DFT results

PBEsol predicts that Ag2GaAlS4 (Aem2) has a K_0 of 69 GPa. PW91 gives a two-dimensional (2D) nanosheet of CdZnF₄ (+3.6% uniaxial strain along a shortest lattice vector) a calculated band gap E_g of 4.01 eV. optB88-vdW predicts that B1 lead selenide has an arithmetic mean of the Voigt and Reuss shear moduli of 28.83 GPa, a VRH Young's modulus of 73.11 GPa, an elastic stiffness c11 of 130.8 GPa, an elastic stiffness c12 of 13.36 GPa and an elastic stiffness c44 of 17.12 GPa. In experiments on it, the shear modulus is 25.3 GPa (rock salt, ultrasonic sound velocity), the Young's modulus is 66.9 GPa (clausthalite), the C11 is 124 GPa (cubic), the C12 is 19.3 GPa (300 K) and the C44 is 15.91 GPa (298 K). LDA predicts that SnPbSi₂O₈ (Pmmm) has a formation energy from the elements of -2.22 eV/atom. LDA gives TaTiSi₂ (Cmmm) a K_0 of 170 GPa. PBE predicts that C14 HfAl2 (P63/mmc) has a D(E) averaged from about 0.4 eV below to about 0.4 eV above E_F of 0.361 states/eV per atom. PBE gives SrCr₂Al₉ (P6/mmm) a net magnetic moment μ of 0.00 Bohr magnetons per atom. PW91 predicts that trigonal Te (P3121) has an average volume per atom of 34.6 A^3/atom. As measured, Te (P3121) has a volume of 33.77 Å³/atom (diffraction). r2SCAN gives SnWO₅ (Pmn2₁) a formation energy from the elements of -1.96 eV/atom. r2SCAN gives Ba₂PbSn₃O₉ (P4/mmm) (+3% uniaxial strain along [100]) an average volume per atom of 14.2 A^3/atom. LDA gives dyscrasite (Ag₃Sb) (Pmm2) a D(E) averaged from about 0.2 eV below to about 0.2 eV above E_F of 0.265 states/eV per atom and a ⟨v_F⟩ of 9.511 10⁵ m/s. PBEsol predicts that Sn₂SeTe (R3̄m) has an average volume per atom of 28.6 A^3/atom. PBE gives Mn4GaAlP4 (C2/m) a D(E) averaged from about 0.2 eV below to about 0.2 eV above E_F of 0.853 states/eV per atom, a spin polarisation near the Fermi level of -32.75 % and a largest atomic spin magnetic moment of 0.555 μB. PET-OMat-S (machine-learned potential) gives MnCo₂Pd (P4mm) a formation energy from the elements of 0.00 eV/atom. r2SCAN gives L12 hafnium trialuminide a K_0 of 115 GPa. PBEsol predicts that Li₃Ag₃Sn₂ (Pmm2) (+2% biaxial strain in the (001) plane, other dimensions held) has an average nearest-neighbor distance of 2.854 angstrom, a d_min(Li–first shell) of 2.837 angstrom and a longest Li–neighbour distance in the first coordination sphere of 3.064 angstrom.